First-principles data

At the SevenNet-l3i5 (machine-learned potential) level, lutetium scandate (Pnma, no. 62) shows a V/N of 12.1 Å^3/atom.

According to SevenNet-0+D3(BJ) (machine-learned potential), YBiO4 (P2/c) has a V/N of 13.5 Å^3/atom.

According to DFT (PBEsol), La4Ni8AgAuSb6 (I-42m, no. 121) has a V/N of 19.2 Å^3/atom.

At the DFT (r2SCAN) level, strontium tellurate (P2/c, no. 13) shows a V/N of 14.6 Å^3/atom. Experimentally, SrTeO4 (Pbcn) has a volume of 15.40 Å³/atom (295 K, diffraction).

At the AM05 level, NaLiBeGeSe4 (I-4) shows a V/N of 23.2 Å^3/atom.

According to hybrid DFT (HSE06), Mn3B4 (C2/m, no. 12) (remark: doubtful) has a V/N of 8.6 Å^3/atom. In experiments on Mn3B4 (Immm), the volume is 8.24 Å³/atom (diffraction).

At the PET-MAD-S 1.6 (machine-learned potential) level, V4N5 (I4/m) shows a V/N of 9.0 Å^3/atom.

According to hybrid DFT (HSE06), ZnInSiN3 (Cc, no. 9) has a V/N of 11.8 Å^3/atom.

According to DFT (r2SCAN), Ti5WRu6 (Immm) has a V/N of 14.5 Å^3/atom.

According to DFT (r2SCAN), corundum-type titanium(III) oxide has a V/N of 10.4 Å^3/atom. Experiment gives Ti2O3 (R-3c) a volume of 10.53 Å³/atom (diffraction).

At the DFT (r2SCAN) level, TiPtS3O (Cm) shows a V/N of 18.4 Å^3/atom.

According to hybrid DFT (HSE06), Sc3HfZr2Ru3Ir3 (Imm2, no. 44) has a V/N of 16.8 Å^3/atom.

According to EAM (force field), CuAl5 (Pmmm, no. 47) has a V/N of 14.6 Å^3/atom.

According to PET-MAD-S 1.6 (machine-learned potential), RhPtPd2Ga2 (Pmc21, no. 26) has a V/N of 14.4 Å^3/atom.

According to MS0, Ta10IrPd (P-1, no. 2) has a V/N of 16.9 Å^3/atom.

At the DFT (r2SCAN) level, Co2Ni7 (P-31m, no. 162) shows a V/N of 10.5 Å^3/atom.

At the MACE-MPA-0 (machine-learned potential) level, Zr4PtCu (P2/m, no. 10) shows a V/N of 19.8 Å^3/atom.

At the DFT (PBEsol) level, HfZr7N8O4 (Imm2, no. 44) (remark: doubtful: it relaxed to a cell whose proportions differ from the given one's by over 8%) shows a V/N of 17.5 Å^3/atom.

At the PET-OMat-S (machine-learned potential) level, CdZn2STeSe (I212121, no. 24) shows a V/N of 23.5 Å^3/atom.

According to DFT (PBEsol), Ti4SnN2O (P-6m2) has a V/N of 11.8 Å^3/atom.

According to hybrid DFT (HSE06), YHOS (P21/m, no. 11) has a V/N of 15.4 Å^3/atom.

According to DFT (r2SCAN), hexagonal lanthanum oxysulfide (P-3m1, no. 164) has a V/N of 19.8 Å^3/atom. In experiments on it, the volume is 19.70 Å³/atom (diffraction).

According to MACE-MPA-0 (machine-learned potential), Cu5NiSb2 (I4/mmm, no. 139) has a V/N of 14.5 Å^3/atom.

At the HSE12s level, ScZrFeSiGe (Cm) shows a V/N of 16.3 Å^3/atom.

At the SevenNet-0 (machine-learned potential) level, Sc3Ir2Sn (P4/mmm) shows a V/N of 19.0 Å^3/atom.

According to r2SCAN+D3(BJ)-ATM, ZrTaAu8 (Cmmm, no. 65) has a V/N of 17.8 Å^3/atom.

According to DFT (r2SCAN), LiBaSr3Bi3O12 (R-3m) has a V/N of 14.8 Å^3/atom.

At the DFT (r2SCAN) level, Cu3NiSe4 (P-43m, no. 215) shows a V/N of 20.5 Å^3/atom.

According to DFT (PBEsol), lanthanum yttrium sulfide (P21/m, no. 11) has a V/N of 24.2 Å^3/atom.

At the DFT (r2SCAN) level, Ba2AgAu4Sb3 (P-4m2, no. 115) shows a V/N of 26.0 Å^3/atom.

At the DFT (PBEsol) level, Nb6SnPb (Pm-3) shows a V/N of 18.4 Å^3/atom.

At the DFT (PBEsol) level, Mn3CrGa2 (Amm2) shows a V/N of 11.5 Å^3/atom.